First-principles data

With r2SCAN+rVV10, we obtain for CeAgI6 (P-1) an atomic volume of 40 A^3/atom.
Calculations on YCo2Si2 (I4/mmm) with r2SCAN yield an atomic volume of 14 A^3/atom.
Experiment gives C4H6O2N2 (P21/c) a volume of 8.28 Å³/atom (123 K, diffraction). Calculations on C4H6O2N2 (P2_1/c) with r2SCAN+rVV10 yield an atomic volume of 8 A^3/atom.
Calculations on GaCoZr (P-62m) with r2SCAN yield an atomic volume of 16 A^3/atom.
Calculations on Zn3AgK4F12 (Im-3m) with r2SCAN yield an atomic volume of 14 A^3/atom.
With r2SCAN+U, we obtain for MnNpCl5 (C2/c) an atomic volume of 33 A^3/atom.
With r2SCAN, we obtain for Zr2ZnSb (P21/m) an atomic volume of 21 A^3/atom.
Calculations on Ca3Sn2N2 (P21/m) with r2SCAN yield an atomic volume of 21 A^3/atom.
Calculations on CrPd5P (P4/mmm) with r2SCAN yield an atomic volume of 15 A^3/atom.
Calculations on C14H18N12O8Zn (P-1) with r2SCAN+rVV10 yield an atomic volume of 10 A^3/atom.
Calculations on Ni3La4Ge12 (Pmm2) with r2SCAN yield an atomic volume of 20 A^3/atom.
With r2SCAN+rVV10, we obtain for AuSbS3 (P2_1/c) an atomic volume of 26 A^3/atom.
Calculations on LiTlRu2O8 (R-3) with r2SCAN yield an atomic volume of 15 A^3/atom.
Calculations on Nb3Ca2Ge4 (P2_1/c) with r2SCAN yield an atomic volume of 19 A^3/atom.
With r2SCAN, we obtain for CuHgF4 (I4/mcm) an atomic volume of 13 A^3/atom.
Calculations on Al3CoGd3Ge2 (P-62m) with r2SCAN yield an atomic volume of 20 A^3/atom.
Calculations on CdRb3Cs3Br8 (R-3m) with r2SCAN+rVV10 yield an atomic volume of 44 A^3/atom.
With r2SCAN+U, we obtain for UCe4O10 (I4/m) an atomic volume of 14 A^3/atom.
With r2SCAN+U, we obtain for Pb2VO10Se3 (P2_1/c) an atomic volume of 15 A^3/atom.
Measurements on BiAgSe2 (R-3m) find a volume of 24.77 Å³/atom (diffraction). With r2SCAN+rVV10, we obtain for BiAgSe2 (Fdd2) an atomic volume of 25 A^3/atom.
In the lab, ZrB12 (Fm-3m) shows a volume of 7.82 Å³/atom (293 K, diffraction). With r2SCAN, we obtain for ZrB12 (Fm-3m) an atomic volume of 8 A^3/atom.
With r2SCAN, we obtain for Mg3LaCs2F12 (R-3m) an atomic volume of 16 A^3/atom.
Calculations on Cs2PdBr3Cl (Amm2) with r2SCAN+rVV10 yield an atomic volume of 39 A^3/atom.
Calculations on PdCoCaGe2 (I-4m2) with r2SCAN yield an atomic volume of 18 A^3/atom.
With r2SCAN+rVV10, we obtain for TlTmS2 (R-3m) an atomic volume of 25 A^3/atom.
Calculations on Ca4As2Se (Fd-3m) with r2SCAN+rVV10 yield an atomic volume of 32 A^3/atom.
With r2SCAN+rVV10, we obtain for Y4Te2SeS4 (C2/m) an atomic volume of 26 A^3/atom.
As measured, C6H16Cl2N2O3 (P21) has a volume of 9.85 Å³/atom (100 K, diffraction). Calculations on C6H16Cl2N2O3 (P21) with r2SCAN+rVV10 yield an atomic volume of 10 A^3/atom.
Calculations on CrUC2 (Pnma) with r2SCAN yield an atomic volume of 12 A^3/atom.
Calculations on PuSrNa2Se4 (P2/m) with r2SCAN+rVV10 yield an atomic volume of 27 A^3/atom.
Calculations on Ce3O3S2 (Pnma) with r2SCAN yield an atomic volume of 18 A^3/atom.
Calculations on Sr3P2O2S6 (P-3m1) with r2SCAN yield an atomic volume of 23 A^3/atom.